InGa2AlO6 in R3, no. 146, +2.4% biaxial strain in the (0001) plane, other dimensions held | revTPSS (remark: doubtful) | hole mass (harmonic mean over directions) 1.682 m_e
orthorhombic tridymite (silica) in C2221, no. 20 | LDA | volume 12.8 Å³/atom; vs measured: volume 15.08 Å³/atom (diffraction)
brannerite-type CdV2O6 in C2/m, +2% biaxial strain in the (010) plane | PET-OMat-S (machine-learned potential) | volume 12.8 Å³/atom; vs measured: unstrained CdV2O6 (C2/m): volume 12.01 Å³/atom (diffraction)
cubic BaF2 in Fm-3m, +0.8% uniaxial strain along [111] | PBE+D3 | energy relative to the unstrained cell 0.223 meV/atom | uniaxial stress, positive in tension 0.515 GPa
c-zirconia | LDA | calculated band gap 3.29 eV; vs measured: band gap 5.8 eV (cubic fluorite, indirect)
NaLiW2O4 in C2/m, no. 12 | PET-OMat-S (machine-learned potential) | volume 10.9 Å³/atom
rock-salt AgCl in Fm-3m, +2% biaxial strain in the (001) plane, other dimensions held | LDA | static dielectric constant 13.4; vs measured: unstrained AgCl (cerargyrite, Fm-3m): static permittivity 12.3
Cd2SeTe in P3m1 | PBEsol | shear modulus (Hill average) 14.05 GPa | Young's modulus (Hill average) 38.25 GPa | elastic constant C11 65.88 GPa | elastic constant C12 38.24 GPa | elastic constant C13 32.36 GPa
Pt4SiGe3 in Pm, no. 6, +0.5% biaxial strain in the (100) plane | PET-MAD-S 1.6 (machine-learned potential) | volume 16.2 Å³/atom
willemite-II silicon nitride, -1.5% biaxial strain in the (111) plane, other dimensions held | HSE06@PBE | calculated smallest direct gap 5.719 eV; vs measured: unstrained Si3N4 (γ, spinel, Fd-3m): band gap 5.05 eV
Cd2OTe in P3m1, no. 156, at 1 GPa | LDA | density of states within about 0.2 eV of the Fermi level 0.262 states/eV per atom
NaGaTe2 in I4/mcm, no. 140 | GW (G0W0@PBE) (remark: doubtful) | calculated smallest direct gap 1.047 eV
Sr2CaO3 in P-3m1, no. 164, +1.2% biaxial strain in the (0001) plane | PBE | strain normal to the (0001) plane -0.710 %
L12 Fe3Pt in Pm-3m, -1.2% biaxial strain in the (001) plane | r2SCAN | calculated band gap 0.00 eV
GaAl in Cm, no. 8, +2.25% shear strain between [001] and [010] | r2SCAN | calculated band gap 0.00 eV
Y2Re4SiGeC2 in Amm2, no. 38, +0.8% biaxial strain in the (001) plane | PBEsol | volume 15.7 Å³/atom